When InZn8Ca3 (space group R3m, no. 160) is calculated with r2SCAN, the volume-normalised absorption cross-section of a small spherical particle in water over 400–700 nm is 10 μm²/μm³ and the volume-normalised absorption cross-section of a small spherical particle in water over 700–1350 nm is 2.7 μm²/μm³.

When GaRh5Ca2Si2 (space group P4/mbm, no. 127) is calculated with r2SCAN, the color coordinate L* is 77, the CIELAB red-green coordinate a* is -1, the CIE 1976 b* coordinate is 8 and the C* (CIELAB color) is 8.

We ran r2SCAN on ScHf3Zr6 (space group C2/m) and found that its N(E_F) including spin-orbit coupling is 0.91 per eV per atom and its cohesive energy with SOC is 5.52 eV atom⁻¹.

When AuRh3Sc4 (space group P4/mmm, no. 123) is calculated with r2SCAN, the interband part of Im ε(ω) at a photon energy of 0.5 eV is 58, the interband part of Im ε(ω) at a photon energy of 0.75 eV is 48, the interband part of Im ε(ω) at a photon energy of 1 eV is 33, the interband part of Im ε(ω) at a photon energy of 1.25 eV is 22, the interband part of Im ε(ω) at a photon energy of 1.5 eV is 16 and the interband part of Im ε(ω) at a photon energy of 2 eV is 7.6.

When ZrSc3Li3S8 (space group R-3m, no. 166) is calculated with r2SCAN, the energy spacing of the two uppermost valence bands is 0.00 eV.

When Li2MgNiF6 (space group R3) is calculated with r2SCAN+U, the m_n* parallel to the (001) plane is 40 m0 and the effective electron mass in the c direction is 20 m0.

We ran r2SCAN on CuYBaO3 (space group Cmcm, no. 63) and found that its shortest Cu–O bond length is 1.80 Å, its shortest Y–O bond length is 2.25 Å and its shortest Ba–O bond length is 2.53 Å.

We ran r2SCAN+rVV10 on La6Bi3As2Se (space group C2/m) and found that its Se 4p partial density of states at the Fermi level per eV per Se atom is 0.033.

When AgY2S (space group Cmcm, no. 63) is calculated with r2SCAN, the interband part of Im ε(ω) at a photon energy of 0.5 eV is 60, the interband part of Im ε(ω) at a photon energy of 0.75 eV is 45, the interband part of Im ε(ω) at a photon energy of 1 eV is 26, the interband part of Im ε(ω) at a photon energy of 1.25 eV is 19, the interband part of Im ε(ω) at a photon energy of 1.5 eV is 15 and the interband part of Im ε(ω) at a photon energy of 2 eV is 8.2.

We ran r2SCAN+rVV10 on GaBaNaSe3 (space group Pnma, no. 62) and found that its DOS effective mass m_d* of the conduction band is 0.64 m0, its conduction-band effective DOS at 300 K is 1.3e+19 cm⁻³, its splitting between the lowest and second-lowest conduction bands is 0.05 eV, its hole effective mass is 0.59 m0, its DOS effective mass m*_DOS (holes) is 2.0 m0 and its effective density of states in the valence band at 300 K is 6.9e+19 cm⁻³.

We ran r2SCAN on Ru2Mg2BaO7 (space group I4/mmm, no. 139) and found that its maximum spin moment within an atomic sphere is 1.13 μ_B.

When TiAlMgS4 (space group Imma, no. 74) is calculated with r2SCAN, the K/G is 3.31, the longitudinal speed of sound is 6.52 km/s, the transverse sound velocity is 3.02 km/s, the mean sound velocity v_m is 3.41 km/s, the Θ_D is 377 K and the minimum lattice thermal conductivity is 0.96 W/mK.

When Ga6Pt2Pd (space group P-3m1, no. 164) is calculated with r2SCAN, the heat of formation is -0.56 eV atom⁻¹.

We ran r2SCAN+rVV10 on LaTeS (space group P4/nmm) and found that its shear modulus of elasticity is 32.8 GPa, its tensile modulus is 84.8 GPa, its Poisson's ratio (μ) is 0.29, its crystal density is 6.12 g/cm^3, its bulk modulus (K) is 68.1 GPa and its universal elastic anisotropy index is 0.30.

We ran r2SCAN on IrSi (space group P21/c, no. 14) and found that its elastic constant C46 is 42.1 GPa.

When GaNi3Nb2 (space group Fmmm, no. 69) is calculated with r2SCAN, the mean atoms-in-molecules (AIM) charge on Nb is 0.97 e, the mean atoms-in-molecules (AIM) charge on Ni is -0.57 e and the mean atoms-in-molecules (AIM) charge on Ga is -0.23 e.

We ran r2SCAN on CuNiHfMg (space group F-43m, no. 216) and found that its mean Mg Bader volume is 5.4 Å^3, its mean Hf Bader volume is 15.0 Å^3, its mean Ni Bader volume is 20.7 Å^3 and its mean Cu Bader volume is 19.6 Å^3.

We ran r2SCAN on Al5NbTi2 (space group I4/mmm, no. 139) and found that its bulk resistivity times mean free path along the axis where the product is largest is 18.5 ×10⁻¹⁶ Ω m².

When MoTl2Cl6 (space group I4/mmm, no. 139) is calculated with HSE06, the theoretical minimum direct band gap is 1.51 eV.

When Ga3Au4Sb3 (space group P3m1, no. 156) is calculated with r2SCAN, the bulk resistivity times mean free path along the axis where the product is largest is 18.4 ×10⁻¹⁶ Ω m².

When MnLaSrO4 (space group I4mm, no. 107) is calculated with r2SCAN+U, the magnetic moment on the manganese atom is 3.39 μ_B. Experimentally, MnLaSrO4 (alloy, I4/mmm) has an ordered moment of 3.3 μB (for Mn, powder neutron diffraction).

When C15H12N2O2S (space group P21) is calculated with r2SCAN+rVV10, the mean atoms-in-molecules (AIM) charge on C is 0.25 e, the mean atoms-in-molecules (AIM) charge on H is 0.11 e, the mean atoms-in-molecules (AIM) charge on O is -1.19 e, the mean atoms-in-molecules (AIM) charge on N is -1.31 e and the mean atoms-in-molecules (AIM) charge on S is -0.03 e.

We ran r2SCAN on Sn5Pt3Mg (space group C2/c, no. 15) and found that its occupation n_5d per Pt atom is 9.1, its E_F-referenced center of mass of the occupied Pt 5d partial DOS is -3.99 eV, its occupation n_5s per Sn atom is 1.5, its E_F-referenced center of mass of the occupied Sn 5s partial DOS is -7.70 eV, its occupation n_5p per Sn atom is 2.6 and its E_F-referenced center of mass of the occupied Sn 5p partial DOS is -3.77 eV.

When Cu15Zn4Si (space group P4/mmm) is calculated with r2SCAN, the ε_1 at 633 nm is -13 and the imaginary dielectric function ε_2(633 nm) is 5.4.

When BaMg5Zn2 (space group Immm) is calculated with r2SCAN, the Zn quadrupolar coupling magnitude is 2.94 MHz and the highest nuclear quadrupole resonance frequency of zinc is 0.878 MHz.

We ran r2SCAN+U on YbCeSi2O7 (space group C2, no. 5) and found that its magnetic moment is 0.00 μ_B/atom.

When BiO4I (space group Pca21, no. 29) is calculated with r2SCAN+rVV10, the average electron effective mass is 0.49 m0.

When RhYF7 (space group P21/c, no. 14) is calculated with r2SCAN shifted to the HSE06 gap, the theoretical optical absorption onset relative to E_g is 0.01 eV, the photon energy at which the direct absorption coefficient reaches 10 μm⁻¹ is 2.37 eV, the direct optical absorption coefficient α at λ = 589 nm is 0.00 per μm and the ideal solar conversion efficiency of a 0.5 micron thick PV cell without phonon-assisted absorption is 10.0 %.

We ran r2SCAN on CrTaB3 (space group Cmcm, no. 63) and found that its maximum spin moment within an atomic sphere is 1.62 μ_B.

We ran r2SCAN on GaCu3Ni (space group Cmcm, no. 63) and found that its plasma frequency ω_p is 5.94 eV, its rms band velocity at the Fermi level is 6.68 ×10⁵ m/s, its ρλ is 9.62 ×10⁻¹⁶ Ω m², its ħω_p,min is 5.26 eV, its max. plasma freq. is 6.51 eV and its product of bulk resistivity and mean free path (ρ_0λ) along the optimal axis is 7.86 ×10⁻¹⁶ Ω m².

We ran r2SCAN on RuMnLaGe2 (space group I-4m2, no. 119) and found that its reflectivity at 450 nm is 46 %, its reflectivity at 550 nm is 49 %, its reflectivity at 633 nm is 50 % and its reflectivity at 650 nm is 51 %.

We ran r2SCAN on Cu4TeS3 (space group Pmn21) and found that its theoretical energy gap is 0.00 eV.